r2SCAN meta-GGA run on Fe3Pt (Fm-3m), (111) surface finished: surface energy = 2.23 J/m2
DFT (PBEsol) run on ScMoBC (Cmcm, No. 63) finished: theoretical density = 6.06 g cm⁻³, N(E_F) = 0.29 per eV per atom
r²SCAN's bands fitted to HSE06's (with spin-orbit coupling) run on CuAuGaAlTe₄ (I4̄, No. 82), temperature: 600, bands: hse06, carriers: holes, doping: 19 finished: band gap used in the calculation (HSE06 with spin-orbit coupling) = 1.11 eV
r2SCAN meta-GGA run on Sr2Te5Cl2 (Cmcm), wavelength: 633, thickness: 10 finished: reflectance difference between polarizations at 633 nm = 78 points
HSE06 hybrid DFT run on Sn₃O₄ (P2₁/c, No. 14) finished: calculated energy band gap = 2.49 eV [lab value: Sn3O4 (P21/c): band gap 2.61 eV (nanostructure, diffuse reflectance)]
r2SCAN meta-GGA run on ZrGeAs (P4/nmm, No. 129) finished: theoretical density = 6.98 g cm⁻³, energy relative to competing phases = 73 meV per atom, cohesion energy = 4.96 eV per atom, N(E_F) = 0.30 per eV per atom
HSE06 hybrid DFT run on WMoTe₄ (Cm, No. 8) finished: calculated energy band gap = 1.42 eV
r2SCAN meta-GGA run on CrMoN₄ (P6̄m2, No. 187) finished: volume per atom = 8.7 Å³ per atom
r2SCAN meta-GGA run on MgCu2Ge (I41/amd) finished: phonon-limited resistivity along the most conductive direction at room temperature = 7.82 uOhm cm
a photodiode's simulation (drift-diffusion, with HSE06's gap and carriers and r²SCAN's spectrum) run on CaCeAs₂ (R3̄m, No. 166), wavelength: 850, thickness: 1500, diameter: 20, bias: 2, gap: HSE06, bands: hse06 finished: photodetector bandwidth = 0.11 GHz, quantum efficiency η at λ = 850 nm = 3 %, product of 3 dB bandwidth and QE = 0.00 GHz, saturation photocurrent per unit area = 30.2 A/cm²
r²SCAN+rVV10 run on SnBi₂ (P3̄m1, No. 164) finished: theoretical density = 9.35 g cm⁻³, energy relative to competing phases = 73 meV per atom, cohesion energy = 2.78 eV per atom, N(E_F) = 0.54 per eV per atom
HSE06 hybrid DFT run on Sn₃W₄S₁₁ (P3̄, No. 147) finished: calculated energy band gap = 1.15 eV
DFT (PBEsol) run on Sc₂TiN₃ (Immm, No. 71) finished: net magnetic moment μ = 0.00 μB/atom
r2SCAN meta-GGA run on Rb2K4O (P-6m2) finished: net magnetic moment μ = 0.00 μB/atom
a photodiode's simulation (drift-diffusion, with HSE06's gap and AMSET on r²SCAN's bands) run on MgAl2S4 (R-3m) finished: product of 3 dB bandwidth and QE = 0.00 GHz, quantum efficiency η at λ = 430 nm = 0.00 %
AMSET without the carriers' screening of phonons (r²SCAN's bands fitted to HSE06's, with spin-orbit coupling) run on MgHgCd₂Se₄ (I4̄2m, No. 121) finished: μ_p at 600 K from AMSET = 7 cm2/V·s, (S²σ)_max for hole doping (AMSET, T = 600 K) = 7.9 μW/(cm K²), p-type Seebeck coefficient S (10¹⁹ cm⁻³, 600 K, AMSET) = 432 μV K⁻¹, dimensionless figure of merit at 600 K, optimized over hole concentration, for an assumed phonon thermal conductivity = 0.34, hole mobility μ_h at 600 K along the second-highest-mobility axis (AMSET) = 7 cm2/V·s, intrinsic hole–polar-phonon scattering rate at 600 K = 258.7 per ps
r2SCAN meta-GGA run on Li2Bi2O5 (C2/m) finished: enthalpy of formation = -1.38 eV per atom
r2SCAN meta-GGA run on Cd₃Sb₂O₈ (P1̄, No. 2) finished: volume per atom = 13.0 Å³ per atom
perturbation theory (r²SCAN) run on MgSb₂ (I4₁22, No. 98), temperature: 600, bands: hse06, carriers: electrons, doping: 19 finished: electronic relative permittivity ε_el provided to AMSET = 13.8
r2SCAN meta-GGA run on Li₆Mg₂CdSi₃Te₁₂ (I4̄, No. 82) finished: compression modulus = 28 GPa
r2SCAN meta-GGA run on P₂O₅ (P321, No. 150) finished: net magnetic moment μ = 0.00 μB/atom
r2SCAN meta-GGA run on AlB2-type YB₂ (P6/mmm, No. 191), (112̄1) slab finished: work function Φ = 2.49 eV
r²SCAN+rVV10 run on MgBe₃Te₄ (P4̄m2, No. 115) finished: net magnetic moment μ = 0.00 μB/atom
G0W0 with spin-orbit coupling run on Hf(TeO3)2 (Pa-3) finished: calculated energy band gap = 5.68 eV
anisotropic Eliashberg theory in r²SCAN run on Zr3Nb2MoO (Fd-3m), spin-orbit: if heavy finished: anisotropic Eliashberg T_c (r2SCAN, with any spin-orbit correction) = 1.4 K
r²SCAN's bands fitted to HSE06's (with spin-orbit coupling) run on CuSbTe₂ (Pnma, No. 62), temperature: 600, bands: hse06, carriers: electrons, doping: 19 finished: band gap used in the calculation (HSE06 with spin-orbit coupling) = 0.62 eV
r2SCAN meta-GGA run on Al3Si5As3 (R3m) finished: volume per atom = 21.6 Å³ per atom
r2SCAN meta-GGA run on AlBN₂ (I4̄2d, No. 122) finished: shear modulus G = 191 GPa, elastic modulus (E) = 466 GPa
r²SCAN+rVV10 run on BiInO₂ (Cmcm, No. 63) finished: net magnetic moment μ = 0.00 μB/atom
HSE06 hybrid DFT run on WTe9O30 (R-3), temperature: 300 finished: lattice thermal conductivity along the c axis at room temperature (BTE, HSE06) = 43.20 W/(m K)
AMSET without the carriers' screening of phonons (r²SCAN's bands fitted to HSE06's, with spin-orbit coupling) run on rhombohedral GeSe, temperature: 300, bands: hse06, carriers: holes, doping: 19 finished: POP share of the total hole scattering rate at room temperature (pure crystal) = 55 %, intrinsic hole–polar-phonon scattering rate at room temperature = 27.2 per ps, electrical conductivity σ computed with AMSET for 10¹⁹ cm⁻³ hole doping at room temperature = 209 S/cm, p-type Seebeck coefficient S (10¹⁹ cm⁻³, 300 K, AMSET) = 304 μV K⁻¹
r2SCAN meta-GGA run on Ca₂PdSi (P2₁/m, No. 11), (101̄) slab finished: surface energy = 0.58 J/m2